## MoPt$_2$S$_{12}$WZr$_2$ [No. 5]
TASK results
maximum atom-resolved spin moment: 2.119 μB

## PbCrS2 [P4/nmm]
hybrid DFT (HSE06) results
maximum atom-resolved spin moment: 3.548 μB

## CaFeS$_6$Sc$_2$ [No. 148]
sX-LDA results
maximum atom-resolved spin moment: 4.248 μB

## Br$_6$Cs$_2$Np [No. 225]
sX-LDA results
maximum atom-resolved spin moment: 3.408 μB

## BrHoS [No. 59], on the lattice of HoSI
rev-vdW-DF2 results
maximum atom-resolved spin moment: 3.744 μB

## EuAgTeF [P4/nmm], +3% uniaxial strain along [110]
DFT-PBEsol results
maximum atom-resolved spin moment: 6.644 μB
strain-induced change in total energy: 3.038 meV per atom
tension-positive uniaxial stress: 1.558 GPa

## Na2AuCoO4 [Pm]
LMBJ results
maximum atom-resolved spin moment: 1.968 μB

## Ba$_2$LaO$_6$Ru [No. 148]
DFT (r2SCAN) results
maximum atom-resolved spin moment: 2.099 μB
measured: Ba2LaO6Ru (P-1): ordered moment = 1.96 μB (powder, for Ru, neutron diffraction)

## Cu2GaVS4 [I-4]
DFT-PBEsol results
maximum atom-resolved spin moment: 1.761 μB

## CeLi$_3$Sb$_2$ [No. 164], +3.6% shear strain between [11-20] and [1-100]
B1WC results
maximum atom-resolved spin moment: 0.986 μB

## CuF$_8$Sr$_2$ [No. 12], on the lattice of Ca2CuF8
hybrid DFT (HSE06) results
maximum atom-resolved spin moment: 0.568 μB

## Cd$_3$Mg$_4$MnS$_4$Te$_4$ [No. 8], +4.5% uniaxial strain along [010]
DFT (r2SCAN) results
maximum atom-resolved spin moment: 4.427 μB
strain-induced change in total energy: 7.216 meV per atom
tension-positive uniaxial stress: 1.789 GPa

## Fe$_2$NS$_3$ [No. 6]
hybrid DFT (HSE06) results
maximum atom-resolved spin moment: 1.209 μB

## N$_3$NiSr$_3$ [No. 63]
DFT-PBEsol results
remark: doubtful: two programs disagree under PBEsol
maximum atom-resolved spin moment: 0.369 μB

## trirutile O$_6$Ta$_2$V
LAK results
remark: not the ground state
maximum atom-resolved spin moment: 2.479 μB

## OsS2Br12 [C2/m], at 0.5 GPa
hybrid DFT (HSE06) results
maximum atom-resolved spin moment: 1.387 μB

## CsGdO$_2$ [No. 194], +1.5% biaxial strain in the (0001) plane
hybrid DFT (HSE06) results
maximum atom-resolved spin moment: 6.845 μB

## U2N2Te [I4/mmm], +1.8% shear strain between [100] and [001]
hybrid DFT (HSE06) results
maximum atom-resolved spin moment: 1.536 μB

## Hf$_2$O$_8$RuTi [No. 12]
hybrid DFT (HSE06) results
maximum atom-resolved spin moment: 1.614 μB

## MnCo2Ge [Fm-3m], -3% biaxial strain in the (001) plane
PBEsol+SOC results
maximum atom-resolved spin moment: 2.965 μB
maximum absolute m$_{orb}$ over all atomic sites: 0.026 μB
measured: unstrained MnCo2Ge (Fm-3m): ordered moment = 3.25 μB (for Mn, XMCD)

## MnN$_2$Se$_2$ [No. 12], spins up-up-down
HSE12 results
maximum atom-resolved spin moment: 3.707 μB

## Sr2CuF6 [Cmce]
r2SCANh results
maximum atom-resolved spin moment: 0.787 μB

## S$_3$SeVZr [No. 6], +0.75% uniaxial strain along [010]
HISS results
remark: doubtful: the run may have ended in a false, metastable or unconverged electronic or spin state
maximum atom-resolved spin moment: 1.718 μB

## Mg$_7$MnO$_8$ [No. 123], +1% uniaxial strain along [110], other dimensions held
DFT (r2SCAN) results
maximum atom-resolved spin moment: 4.503 μB
median of the energy distribution of optical transitions: 11.81 eV
strain-induced change in total energy: 0.901 meV per atom
tension-positive uniaxial stress: 3.363 GPa